Compound	Symmetry	Theory	Magnetic moment [μB/atom]	expt.
rhombohedral CuFeO$_{2}$	-	r2SCAN+U+rVV10	0.00	saturation moment per atom = 1.25 μB (delafossite, rhombohedral, powder, in a saturating field, 8 K, pulsed-field magnetization)
CaNi$_{2}$Al	Pmma	r²SCAN	0.00	-
Fe$_{2}$Rh$_{5}$Si	P4/mmm	r²SCAN	1.07	-
Mg$_{2}$PdAg	P4/mmm	r²SCAN	0.00	-
HfTiO$_{4}$	P-1	HSE	0.00	-
bixbyite-type Zr$_{2}$ON$_{2}$	Ibca	r2SCAN+rVV10	0.00	-
Sr$_{5}$Mo$_{2}$N$_{7}$	P-1	r2SCAN+rVV10	0.00	-
RbCuO$_{2}$	Cmcm	r²SCAN	0.00	-
PbSe	Pm-3m	r2SCAN+rVV10	0.00	-
BaTa2O6	P-31m	r²SCAN	0.00	-
Ta$_{3}$Ru$_{4}$Cu	Pmmm	revTPSS	0.00	-
ZrIn3	I4/mmm	r²SCAN	0.00	-
defect chalcopyrite CdGa2S4	I-4	HSE	0.00	-
Sc$_{4}$Ir$_{2}$In$_{5}$	P2/m	r²SCAN	0.00	-
CsCl-type ScAg	-	r²SCAN	0.00	-
ScBC	P6$_{3}$/mmc	r²SCAN	0.00	-
LiCuIn2Te4	I-4	HSE06+D3	0.00	-
ScHf$_{3}$	Pm-3m	r²SCAN	0.00	-
Mg3Mn2Co7	R-3m	r²SCAN	1.54	-
MgTi$_{2}$O$_{5}$	C2/c	r2SCAN+U	0.00	-
LaOsSi$_{3}$	I4mm	r²SCAN	0.00	-
Pb$_{2}$OSe	Pmmn	r²SCAN	0.00	-
CaNi7O12	Im-3	r²SCAN	0.30	-
La2PbSi2	Cmmm	r²SCAN	0.00	-